C1 Ta1 W1 [P3m1] by r2SCAN -> ΔH$_f$ -0.40 eV/atom
Heusler LiNi$_2$Sn by r2SCAN -> ΔH$_f$ -0.24 eV/atom
luzonite Cu$_3$AsS$_4$ by r2SCAN -> ΔH$_f$ -0.31 eV/atom [lab value: Cu3AsS4 (enargite, Pmn21): formation enthalpy -179 kJ/mol, or -0.2319 eV/atom (298.15 K)]
TiAgAl2 [P-6m2] by r2SCAN -> ΔH$_f$ -0.22 eV/atom
AlGa3P4 [P-43m] by revPBE+D3 (remark: doubtful: it includes the strain energy of another functional's geometry) -> ΔH$_f$ -0.50 eV/atom
C1 Mo1 V1 W1 [P3m1] by LDA -> ΔH$_f$ 0.18 eV/atom
Mo1 Ru1 Ta1 W1 [F-43m] by PBEsol -> ΔH$_f$ -0.09 eV/atom
Cd4 Sr1 [I4/mmm] by MACE-MPA-0 (machine-learned potential) -> ΔH$_f$ -0.25 eV/atom
Al6 Ta1 Ti1 [Cmmm] by LDA -> ΔH$_f$ -0.38 eV/atom
ordered Cd$_{0.5}$Zn$_{0.5}$S [P-4m2] by PBEsol -> ΔH$_f$ -0.71 eV/atom
ordered Mg$_2$Sn$_{0.25}$Ge$_{0.75}$ [Pm-3m] by revPBE -> ΔH$_f$ -0.23 eV/atom
antifluorite Li$_2$Se by r2SCAN -> ΔH$_f$ -1.43 eV/atom [lab value: formation enthalpy -442.3 kJ/mol (calorimetry)]
Ge1 Mg1 Na1 [P4/nmm] by PBEsol -> ΔH$_f$ -0.12 eV/atom
Hf1 N2 Ta1 [P-6m2] by r2SCAN -> ΔH$_f$ -1.53 eV/atom
Mo1 Nb1 P3 Ta1 [P3m1] by PET-OMat-S (machine-learned potential) -> ΔH$_f$ -0.85 eV/atom
C1 In1 Mg3 [Pm-3m] by PBEsol -> ΔH$_f$ 0.13 eV/atom
Co2 Ru1 Ta1 [P4/mmm] by PBE -> ΔH$_f$ -0.21 eV/atom
Cr3Si-type V$_3$Au by PBEsol -> ΔH$_f$ -0.09 eV/atom
ordered InSb$_{0.75}$P$_{0.25}$ [P-43m] by PBEsol -> ΔH$_f$ -0.07 eV/atom
MoTiC2 [P-3m1] by PET-OMat-S (machine-learned potential) -> ΔH$_f$ -0.23 eV/atom
Al3 Cu2 Ru1 [P4/mmm] by LDA -> ΔH$_f$ -0.42 eV/atom
La1 Lu1 O8 V2 [I-4m2] by PBEsol -> ΔH$_f$ -3.07 eV/atom
monoclinic LaNbO$_4$ by LDA -> ΔH$_f$ -3.51 eV/atom
P2 Pd2 Sr1 [I4/mmm] by PBEsol -> ΔH$_f$ -0.89 eV/atom